First-principles data

CuZnO2, (110) film, about 8 Å thick ({110} on the underlying tetragonal axes), with Mg for the outermost Cu | optB88-vdW (remark: doubtful: the run may have ended in a false, metastable or unconverged electronic or spin state) | maximum site-projected spin moment 0.000 μB
behierite (BTaO4), Si-on-B substitution, substituted fraction x = 1/6 | PBEsol | maximum site-projected spin moment 0.180 μB
CeAgSb2 (space group P4/nmm) | r²SCAN | maximum site-projected spin moment 0.783 μB [experiment: ordered moment 0.33 μB (tetragonal ZrCuSi2 type, for Ce, neutron powder diffraction)]
CaGe, (001)-oriented slab, ~8 Å thick, outermost Ca replaced by Gd | r²SCAN | maximum site-projected spin moment 7.122 μB